Within HSE06, tetragonal thallium monoselenide is found to have a calculated band gap of 0.72 eV. As measured, it has a band gap of 0.74 eV.

NiSiO3 (nickel metasilicate) (R-3) was studied in r2SCAN, where its volume equals 8.7 Å³/atom.

Within r2SCAN, on the structure from r2SCAN, PtK2As2 (Pnma) is found to have an electronic permittivity in r2SCAN of 5.98.

Within HSE06, SnHf2Se5 (Pmmn) is found to have a calculated band gap of 1.66 eV.

Cd2K2Te3 (Imm2) was studied in r2SCAN, where its net magnetic moment equals 0.00 μB/atom.

Zr2ThO6 (C2/c) was studied in DD-r2SCANH with spin-orbit coupling, where its excess of the least direct gap over the band gap by DD-r2SCANH equals 0.20 eV.

Within r2SCAN+D4, GeH4 (germane) (I41/a) is found to have a formation energy of 0.10 eV/atom.

Sr3SCl4 (P63mc) was studied in r2SCAN, where its volume equals 30.3 Å³/atom.

Within HSE06, RuInGa (Fdd2) is found to have a calculated band gap of 0.17 eV.

Ni8As (I4/mmm) was studied in PBE, where its net magnetic moment equals 0.30 μB/atom.

CoFe5P3 (Amm2) was studied in r2SCAN, where its formation energy equals -0.35 eV/atom.

Within r2SCAN, W3Zn2Rb2O12 (R3) is found to have a density of 5.46 g/cm³, an energy above competing phases of 54 meV/atom and a cohesive energy of 5.46 eV/atom.

Within PBE, V2Hf5O13 (Cm) is found to have a volume of 13.7 Å³/atom.

Li2BaTe2 (P-3m1) was studied in r2SCAN, where its density equals 4.27 g/cm³, its energy above competing phases equals 19 meV/atom and its cohesive energy equals 3.49 eV/atom.

Within PBE, Ba2Ag3P2I (R-3m) is found to have a net magnetic moment of 0.00 μB/atom.

CuMnO3 (P-1) was studied in HSE06, where its calculated least direct gap equals 2.53 eV and its density equals 5.71 g/cm³.

VSbO3 (Fddd) was studied in the learned potential PET-OMATPES, at its own relaxed structure and not DFT's, where its volume in a learned potential, at its own relaxed structure equals 14.21 Å³ per atom, its formation energy in a learned potential, at its own relaxed structures equals -1.847 eV per atom and its energy above rivals in a learned potential, at its own relaxed structures equals 192 meV per atom.

Within rev-vdW-DF2, Y2RuGa6 (Fm-3m) is found to have a density of 6.95 g/cm³, an energy above competing phases of 22 meV/atom and a states at Fermi level of 0.54 per eV per atom.

BaCu2GeP3 (P42/mmc) was studied in r2SCAN, where its calculated band gap equals 0.00 eV.

BaSbAs (Cmmm) was studied in r2SCAN+rVV10, where its calculated band gap equals 0.00 eV.

ZrCa3NaSe5 (P-1) was studied in r2SCAN+rVV10, where its density equals 4.27 g/cm³, its energy above competing phases equals 67 meV/atom, its cohesive energy equals 4.68 eV/atom and its states at Fermi level equals 0.09 per eV per atom.

Within HSE06, Nb3Ra2KO10 (Cmcm) is found to have a calculated band gap of 2.92 eV.

Within r2SCAN, In2Ir2Sr (I4/mmm) is found to have a volume of 22.5 Å³/atom.

Within r2SCAN+rVV10, AlSCl (Pca21) is found to have a density of 2.21 g/cm³, an energy above competing phases of 12 meV/atom and a cohesive energy of 4.22 eV/atom. As measured, AlSCl (orthorhombic) has a density of 1.87 g/cm³.

Within PBE, AlLi7Si (P3m1) is found to have a density of 1.21 g/cm³, an energy above competing phases of 29 meV/atom, a cohesive energy of 2.29 eV/atom and a states at Fermi level of 0.31 per eV per atom.

ordered Sr0.8Ca0.2O (R-3m) was studied in HSE06, where its net magnetic moment equals 0.00 μB/atom.

rock-salt scandium nitride (Fm-3m) was studied in TASK, where its calculated excess of the least direct gap over the band gap in TASK equals 1.00 eV.

CaVB2O6 (P-1) was studied in r2SCAN, where its formation energy equals -2.81 eV/atom.

Within r2SCAN, RhAs3 (Im-3) is found to have a calculated band gap of 0.00 eV.

Within PBE, AgPO3 (silver metaphosphate) (P212121) is found to have a density of 3.83 g/cm³ and a cohesive energy of 4.60 eV/atom.

Within r2SCAN+U, Cs3NiO2(O2)2 (P-1) is found to have a density of 4.02 g/cm³ and an energy above competing phases of 14 meV/atom.

Within r2SCAN, Reuss's bound at 300 K, Lu4Ba3O9 (R3) is found to have a Reuss bulk modulus at 300 K by r2SCAN of 115.2 GPa.